First-principles data

Task: estimate the PBEsol+D3 result for the (010) surface of monoclinic InGa₂P₂Sb [Cm] (8.2 Å thin film).
Answer: ionization energy 5.1 eV

Task: estimate the r²SCAN+SOC result for a lead-for-strontium substitution in trigonal SrAg₂S₂ [P-3m1] (1/9 substitution).
Answer: substitutional energy 4.0 eV

In the lab, Mg2GeO4 (Fd-3m) shows a volume of 10.01 Å³/atom (diffraction).
Q: What does HSE06 give for spinel Mg₂GeO₄?
A: The cell volume per atom is 10 A^3/atom.

Q: What does HSE06 give for a neutral Zr vacancy (site 2 of 2) in Zn3Al2Zr3N8 [Cm] (32-atom cell, from the pure elements) (remark: doubtful: it includes the strain energy of another functional's geometry)?
A: The formation enthalpy is 10.5 eV.

Task: estimate the PET-OMat-S (machine-learned potential) result for a neutral Hf-on-Al antisite in Hf6MoAl [C2/m] (32-atom cell, from the pure elements).
Answer: formation enthalpy 1.9 eV

Q: What does HSE06 give for the (100) surface of tetragonal NpAu₂Si₂ [I4/mmm] (4.2 Å thin film)?
A: The theoretical E_gap is 0.0 eV.

Q: What does MVS give for Lu2VBiO8 [I-4] (remark: doubtful)?
A: The reciprocal of the direction-averaged inverse hole effective mass is 2.778 m_e.

Q: What does SevenNet-l3i5 (machine-learned potential) give for triclinic Pb₇S₅Se₂ [P-1]?
A: The frequency of the lowest Γ-point optical mode (negative values denote imaginary frequencies) is 15.47 1/cm.

Task: estimate the PBEsol result for orthorhombic La₅Co₂Te [Fmmm].
Answer: D(E) averaged from about 0.4 eV below to about 0.4 eV above EF 1.075 states/eV per atom

Task: estimate the vdW-DF3-opt1 result for the (110) surface of Cd2OS [I-42d] (5.8 Å film).
Answer: theoretical min. direct gap 1.164 eV

Q: What does BEEF-vdW give for Ca4Cu3Al [Pmm2]?
A: The D(E) averaged from about 0.4 eV below to about 0.4 eV above EF is 0.669 states/eV per atom.

Q: What does r2SCAN give for the (101) surface of tetragonal TlInF₃ [I4/mmm] (12.7 Å thin film)?
A: The average nearest-neighbor distance is 2.249 Å, the geometric slab thickness excluding atomic radii is 12.26 Å and the min. internuclear distance is 2.090 Å.

Task: estimate the GAM result for an arsenic-for-phosphorus substitution in monoclinic MgCrP₂O₇ [C2] (25% As doping).
Answer: total magnetic moment per cell 8.001 μ_B and largest local magnetic moment (spin contribution) 3.775 μ_B

Q: What does HSE06+D3 give for a 2D sheet of monoclinic Cd₂SnBr₆ [C2/m] (1L nanosheet)?
A: The ionization energy is 6.9 eV.

Q: What does PBEsol give for monoclinic ordered Cs₀.₄Na₀.₂Li₀.₄Br [C2/m]?
A: The theoretical E_gap is 4.4 eV.

Task: estimate the HSE06 result for the (001) surface of orthorhombic Rb₂CoO₃ [Cmce] (13.0 Å thin film) (remark: not the ground state; doubtful: the cells may be in different spin or electronic states, so their differences needn't come from the stated change).
Answer: theoretical E_gap 1.6 eV

Task: estimate the PET-OMat-S (machine-learned potential) result for Ca4AgAu3Pb8 [I-42m] (remark: doubtful: it relaxed to a cell whose proportions differ from the given one's by over 8%).
Answer: bulk elastic modulus 40 GPa

Q: What does HSEsol give for a thin (100)-oriented layer of YNi₂Sb₂ (with a thickness of about 9 Å, orientation given in the ordered crystal's own axes)?
A: The theoretical E_gap is 0.0 eV.

Q: What does rev-vdW-DF2 give for an arsenic-for-niobium substitution in WC-type NbN (1/18 substitution) (remark: doubtful: it includes the strain energy of another functional's geometry)?
A: The substitutional energy is 4.9 eV.

Q: What does r2SCAN give for monoclinic ordered Sn₀.₂₅Si₀.₇₅ [Cm]?
A: The E_form is 0.2 eV per atom.

Task: estimate the WC result for a silver-for-magnesium substitution (next to 2 Al, 2 In and 8 Mg) in tetragonal ordered Mg₃In₀.₅Al₀.₅ [P4/mmm] (8.33% Ag doping).
Answer: D(E) averaged from about 0.4 eV below to about 0.4 eV above EF 0.425 states/eV per atom

Task: estimate the r²SCAN+SOC result for the (111) surface of Pd6Ag2B [Fm-3m] (18.5 Å film) (remark: doubtful: it includes the strain energy of another functional's geometry).
Answer: surface energy γ 1.3 J/m²

Task: estimate the HSE06 result for the (110) surface of LiYS2 [I41/amd] (9.5 Å film).
Answer: theoretical min. direct gap 2.668 eV

Q: What does MACE-MPA-0 (machine-learned potential) give for a neutral Pt-on-Si antisite (site 2 of 2) in LaThPt4Si4 [C2/m] (30-atom cell, from the pure elements)?
A: The formation enthalpy is -0.1 eV.

When Sb2S3 (Pnma) is measured, the formation enthalpy is -36 kcal/mol (298 K).
Q: What does PBEsol+D3(BJ) give for stibnite Sb₂S₃ [Pnma] (remark: doubtful: it includes the strain energy of another functional's geometry)?
A: The E_form is -0.4 eV per atom.

Task: estimate the r²SCAN+rVV10 result for a platinum-for-iridium substitution (site 1 of 4) in tetragonal Sc₂HfIr₉ [P4/mmm] (1/18 substitution).
Answer: D(E) averaged from about 0.4 eV below to about 0.4 eV above EF 0.820 states/eV per atom

Task: estimate the r2SCAN result for Pb substituting for V in paramontroseite VO2 [Pnma] (1 in 8).
Answer: D(E) averaged from about 0.4 eV below to about 0.4 eV above EF 0.218 states/eV per atom, spin polarization ratio near the Fermi energy 91.95 %, total magnetic moment per cell 5 μ_B and largest local magnetic moment (spin contribution) 0.979 μ_B

Task: estimate the vdW-DF result for a neutral K vacancy in KIn2ClBr2 [I4/mmm] (30-atom cell, from the pure elements) (remark: doubtful: it includes the strain energy of another functional's geometry).
Answer: formation enthalpy 3.3 eV

Q: What does PBEsol+DMFT give for the (001) surface of tetragonal Ni₅Cu₄ [I4/mmm] (5.2 Å thin film)?
A: The maximum PM-phase persistent d-shell moment is 0.687 μ_B, the maximum equal-time d-shell moment is 1.025 μ_B and the quasiparticle mass renormalization is 4.446.

Task: estimate the r2SCAN result for a nitrogen-for-oxygen substitution (site 1 of 4) in orthorhombic ordered Mg₀.₂₅Zn₀.₇₅O [Pmc2₁] (6.25% N doping).
Answer: unit cell dimension a 3.228 Å, b 11.29 Å, unit cell dimension c 5.215 Å, doped-site bond distance d_avg, averaged over the 4 nearest neighbours 2.001 Å and ΔV/V (per-atom volumes) 0.639 %

Q: What does r2SCAN give for a neutral mercury-on-tellurium antisite defect (site 3 of 3) in tetragonal Hg₇STe₆ [I-4m2] (28-site supercell, all Δμ = 0 relative to the elemental phases)?
A: The formation enthalpy is 1.8 eV.

Task: estimate the RS-DDH result for an arsenic-for-sulfur substitution (next to 3 Ba, 1 Ca and 2 Sr) in monoclinic ordered Ba₀.₅Sr₀.₂₅Ca₀.₂₅S [P2/m] (1/16 substitution) (remark: doubtful: the run may have ended in a false, metastable or unconverged electronic or spin state).
Answer: theoretical largest gap near EF 1.858 eV and theoretical HOMO-LUMO energy gap ΔEHL 0.000 eV